| Compound | Symmetry | Theory | Atomic volume [A^3/atom] | measured |
|---|---|---|---|---|
| Ba2TaVO6 | I4/mmm, tetragonal | r2SCAN+U | 13.3 | - |
| NaBi2SbO6 | Pa-3, cubic | r2SCAN+U | 15.3 | - |
| Ag2PdO3 | R3c, rhombohedral | DFT-r2SCAN | 13.4 | - |
| PtGaSnIrS2 | P21, monoclinic | DFT-HSE06 | 18.0 | - |
| Sn4As3Se | I4/mmm, tetragonal | DFT-r2SCAN | 24.5 | - |
| ScGa3S6 | P31, trigonal | DFT-r2SCAN | 22.9 | - |
| MgTaV2O6 | P1, triclinic | r2SCAN+U | 10.7 | - |
| BaAu2SnS4 | I222 | r2SCAN+rVV10 | 25.9 | - |
| Ge(BO3)Cl | P213, cubic | DFT-HSE06 | 20.9 | - |
| Ba4HfTi3O12 | R3m, rhombohedral | DFT-r2SCAN | 13.2 | - |
| Se2S | C2/m, monoclinic | r2SCAN+rVV10 | 23.8 | - |
| Sc4Nb4MoC4N5 | P-3m1, trigonal | DFT-PBEsol | 10.9 | - |
| AgBi2Cu3O7 | P2/m | DFT-HSE06 | 13.4 | - |
| Sr2Sn | Pnma, orthorhombic | optB88-vdW | 37.4 | volume = 37.95 Å³/atom (diffraction) |
| NaAg5Si3O9 | P21/c, monoclinic | DFT-r2SCAN | 13.8 | - |
| NaTaO3 | R-3c, rhombohedral | DFT-HSE06 | 11.8 | NaTaO3 (Pnma): volume = 12.54 Å³/atom (diffraction) |
| GaIrSe3 | R3m, rhombohedral | r2SCAN+D4 | 22.2 | - |
| HfAs2Se2 | R-3m, rhombohedral | r2SCAN+rVV10 | 25.6 | - |
| Cs3MoO4 | P21/m, monoclinic | r2SCAN+U | 24.7 | - |
| CaYAlO4 | I4mm, tetragonal | DFT-r2SCAN | 11.2 | - |
| ordered Sn0.2Ge0.8Se | Pnma, orthorhombic | r2SCAN+rVV10 | 24.4 | - |
| Cu4ZnPt3O8 | C2/m, monoclinic | r2SCAN+U | 11.7 | - |
| CaGeO3 | I41/a, tetragonal | DFT-r2SCAN | 12.1 | CaGeO3 (Pnma): volume = 10.32 Å³/atom (diffraction) |
| Ba2CaBi2 | Pnma | r2SCAN+rVV10 | 39.9 | - |
| Bi2O2(C2O4) | I-42m, tetragonal | rev-vdW-DF2 | 14.0 | - |
| Sc9CO8 | I4/mmm, tetragonal | DFT-PBEsol | 10.9 | - |
| CaTiPd2Bi2 | I-42d | DFT-r2SCAN | 23.0 | - |
| Sr2MgH4F2 | I4/mmm, tetragonal | DFT-r2SCAN | 14.1 | - |
| Na2CaTi3W3FeCo5As9 | Cm, monoclinic | DFT-r2SCAN | 17.3 | - |
| NbB2 | R-3m | DFT-r2SCAN | 9.9 | - |
| Y2InSi2 | P4/mbm, tetragonal | revTPSS | 21.2 | - |
| Mg4NiGe | P4/nbm, tetragonal | DFT-PBEsol | 18.8 | - |